InB2N3 [R-3c], two-dimensional (2D) nanosheet, 2-layer stack
functional: rev-vdW-DF2
VBM depth below vacuum: 5.66 eV

corundum-type In2O3 [R-3c], (0001) surface, 4.9 Å film
functional: PBE0@PBE
theoretical lowest direct band-gap energy E_dir: 3.274 eV
experimental value: bulk In2O3 (Ia-3): optical gap = 3.7 eV

diamond-cubic Ge [Fd-3m]
functional: r²SCAN
longitudinal wave velocity of the polycrystalline aggregate: 5.230 km s⁻¹
S-wave velocity of the polycrystalline material: 3.231 km s⁻¹
Debye temperature derived from elastic moduli: 373.9 K
experimental value: longitudinal speed of sound = 5400 m/s, transverse speed of sound = 3.18 km/s (298 K, quasi-isotropic), Debye temperature = 374 K (compiled low-temperature limit)

CoAgCu2 [P4/mmm]
functional: PBE
min. optical phonon freq. at Γ (imag. as negative): 88.69 cm-1

magnetite (Fe3O4), chromium substitutional on iron (6-fold site), on 1 of 12 sublattice sites
functional: PBEsol
near-Fermi-level density of states (DOS, window half-width ≈ 0.4 eV): 0.485 states/eV per atom
spin polarisation in the vicinity of the Fermi level: -59.65 %
net spin magnetic moment per cell: 14 μB
maximum spin magnetic moment on a single atom: 3.478 μB

TaSe2, two-dimensional (2D) nanosheet
functional: PBE
remark: doubtful
near-Fermi-level density of states (DOS, window half-width ≈ 0.4 eV): 0.647 states/eV per atom

Sb2Te3 [Pnma], two-dimensional (2D) nanosheet, 2-layer stack
functional: HSE06@PBE
theoretical lowest direct band-gap energy E_dir: 0.974 eV

MgNiO2 [R-3m], neutral oxygen monovacancy, periodic cell with 28 atoms
functional: PBE
net spin magnetic moment per cell: 12 μB
maximum spin magnetic moment on a single atom: 1.542 μB

Mg3ZnSi4N8 [P1], neutral nitrogen interstitial, periodic cell with 32 atoms
functional: HSE06
theoretical ε(lowest unoccupied) − ε(highest occupied): 2.194 eV
net spin magnetic moment per cell: 1 μB
maximum spin magnetic moment on a single atom: 0.200 μB

wurtzite GaP [P63mc], (10-10) surface, 13.5 Å film
functional: PBE0@PBE
theoretical E_g: 2.75 eV
experimental value: GaP (P63mc): band gap = 2.19 eV (nanostructure, film, 10 K, photoluminescence excitation)

cubic diamond (C), (1 1 0) face, 5.1 Å layer with hydrogen surface passivation
functional: non-SCC DFTB+LJ (tight binding)
theoretical E_g: 8.95 eV
experimental value: bulk C (diamond, Fd-3m): band gap = 5.5 eV (298 K)

GeSnO4 [Cmmm]
functional: SevenNet-l3i5 (machine-learned potential)
atomic volume: 11.2 A^3/atom

diamond cubic Si [Fd-3m], neutral Si interstitial, 32-atom cell
functional: SCC-DFTB (tight binding)
remark: doubtful
net spin magnetic moment per cell: 0.221 μB
maximum spin magnetic moment on a single atom: 0.098 μB

YNbO4 [Imm2], (010) surface, 9.9 Å film
functional: HSE06@PBE
VBM depth below vacuum: 7.91 eV

YTaSe6 [Pm]
functional: PBE+D3(BJ)
heat of formation: -0.88 eV per atom

PtZnAl4, thin (100)-oriented layer, ≈9 Å thick, Al → Ga substitution at the outermost Al sites
functional: LDA
theoretical E_g: 0.00 eV